Simulation summary

According to r2SCAN+D3(BJ)-ATM+SOC, the (100) face of ThIrSi3 (#107) (d_slab = 6.4 Å) has a work function of 4.1 eV. At the HSE06 level, a neutral O vacancy (3-fold site) in Sr2Fe3O3S2 (Pbam) (40-atom cell, from the pure elements) (remark: doubtful: it includes the strain energy of another functional's geometry) shows a formation energy of 3.9 eV. According to r2SCAN+rVV10+SOC, FrSnAs (#186) has a calculated smallest direct gap of 0.359 eV. According to SG4, CaCu3Ir4O12 (#204) has a density of states within about 0.4 eV of the Fermi level of 0.701 states/eV per atom. According to PBEsol, Ba substituting for Rb in Rb2NaMgF6 (I4/mmm) (1 in 6) has a density of states within about 0.4 eV of the Fermi level of 1.324 states/eV per atom. According to rMGGAC, YCu3P2 (P-3m1) has a density of states within about 0.4 eV of the Fermi level of 0.076 states/eV per atom. At the PBEsol level, neutral Sc on the Rh site (Sc_Rh) (14-fold site) in Sc3Rh4Cu (#166) (32-atom host supercell, chemical potentials taken from the elemental phases) shows a formation energy of 1.6 eV. At the LDA level, Li3Ca2Sc3 (#38) shows a transverse speed of sound in a polycrystal of 2.606 km/s and an elastic Debye temperature of 302.1 K. According to HSE03, VCu4Ru4 (I4/mmm) has a density of states within about 0.4 eV of the Fermi level of 0.679 states/eV per atom. At the rMS-RPBEl level, the (100) face of MgAg3ZnGa (#11) (d_slab = 14.8 Å) shows a work function of 4.0 eV. According to r²SCAN, Nb on the Ti site (Nb_Ti) in MgZrTiO5 (#36) (1/6 substitution) (remark: doubtful) has a largest spin moment on one atom of 0.225 μB. According to HSE03, Sb on the Te site (Sb_Te) (site 5 of 6) in MgCd4ZnTe6 (#156) (doped with 4.17% antimony) (remark: doubtful) has a calculated widest gap near the Fermi level of 1.171 eV. According to rev-vdW-DF2, the (100) surface of ScNbPt2Sn2 (Pmn21) (4.4 Å film) (remark: doubtful: it includes the strain energy of another functional's geometry) has a surface energy of 1.6 J/m². At the r2SCAN+D3(BJ) level, Ti2PdS6 (#2) shows a formation energy of -1.1 eV per atom. At the r2SCAN+SOC level, Hf3Ti2In3 (#193) shows a density of states within about 0.4 eV of the Fermi level of 0.944 states/eV per atom. According to PBEsol, Ba2SiSeS4 (#8) has a mean distance from Se to its nearest neighbour of 2.231 Å and a mean distance from S to its nearest neighbour of 2.141 Å. At the r²SCAN level, Sn on the Pt site (Sn_Pt) in antiperovskite Cr3PtN (doped with 25% tin) (remark: not the ground state; doubtful) shows a density of states within about 0.4 eV of the Fermi level of 0.966 states/eV per atom. According to HISS, MnAuZn6 (#123) has a density of states within about 0.4 eV of the Fermi level of 0.214 states/eV per atom, a spin polarisation near the Fermi level of -11.61 % and a largest spin moment on one atom of 4.326 μB. According to PBEsol, Bi substituting for Sn in UAu2Sn (R-3m) (1 in 8) has a substitution energy of 0.5 eV. At the PBEsol level, the neutral O vacancy (V_O) (site 1 of 3) in WTi3O8 (#12) (36-atom host supercell, chemical potentials taken from the elemental phases) (remark: doubtful) shows a formation energy of 5.4 eV. Experiment gives BaS3 (P-421m) an optical gap of 2.6 eV (give or take 0.1, at room temperature, from a Tauc plot of transmittance, on a polycrystalline film). At the HISS level, the (100) surface of BaS3 (Aea2) (10.3 Å film) shows a calculated smallest direct gap of 2.634 eV. Experiment gives Pd (fcc, Fm-3m) a mean surface energy of 2.1 J/m². At the CHGNet 0.3.0 (machine-learned potential) level, the (311) surface of Pd (Fm-3m) (5.8 Å film) shows a surface energy of 1.2 J/m². According to WC, a thin (11-20)-oriented layer of Rh2CoAl (≈8 Å thick, Al → Pt substitution at the outermost Al sites) has a work function of 4.6 eV. According to HISS, a neutral Sr interstitial in Sr6AuN (C2/m) (32-atom cell) has a density of states within about 0.4 eV of the Fermi level of 0.603 states/eV per atom. At the PBEsol level, a neutral S interstitial in Cd5Zn2STe6 (P1) (28-atom cell) shows a calculated widest gap near the Fermi level of 0.566 eV and a calculated gap between filled and empty levels of 0.566 eV. According to N12, the (110) face of HfPd2Ag (#123) (d_slab = 4.8 Å) has a calculated band gap of 0.0 eV. Measurements on undoped ZnSnO3 (R3c) find a band gap of 3.4 eV. At the HISS level, Re on the Zn site (Re_Zn) in LN-type zinc tin trioxide (1/8 substitution) shows a calculated widest gap near the Fermi level of 1.437 eV, a calculated gap between filled and empty levels of 1.277 eV and a net spin moment of the cell of 3 μB. According to vdW-DF2, the (010) face of TiCoSi (#11) (d_slab = 7.3 Å) has a work function of 4.4 eV. At the PBEsol level, Se on the N site (Se_N) in ZnGaNO (#29) (1/8 substitution) (remark: doubtful) shows a substitution energy of 2.0 eV. At the r²SCAN level, W2MoPd (#129) (remark: doubtful: the average over energy may be far from the value at the Fermi level itself, and can even change the other way) shows a density of states within about 0.4 eV of the Fermi level of 0.714 states/eV per atom. At the HSE06+D3(BJ) level, the neutral S vacancy (V_S) (next to 2 Hf and 1 Zr) in Hf2Zr2SnS10 (#2) (periodic cell with 30 atoms) shows a calculated widest gap near the Fermi level of 1.006 eV and a calculated gap between filled and empty levels of 0.142 eV. According to HSE06, a thin (001)-oriented layer of ZrTaSi (~7 Å thick, indexed on the ordered crystal's axes) has a work function of 3.1 eV.